DFT results

Within r2SCAN+rVV10, Na2BaSnS4 [I-42m, No. 121] is found to have a formation energy per atom of -1.41 eV per atom.
NaInS2 [I-42d, No. 122] was studied in DFT (r2SCAN), where its average volume per atom equals 26.5 A^3/atom. Experimentally, NaInS2 (R-3m) has a volume of 20.76 Å³/atom (diffraction).
PdAlSi [F-43m, No. 216] was studied in DFT (r2SCAN), where its average volume per atom equals 16.1 A^3/atom.
RbNaO [P4/nmm, No. 129] was studied in r2SCAN+rVV10 with independent particles and HSE06's gap, where its high-frequency dielectric constant ε∞ in the independent-particle approximation equals 3.01, its Abbe number equals 24.8, its spread of the absorption onset energy E_onset between polarisations equals 0.12 eV and its α at λ = 589 nm equals 0.00 per μm.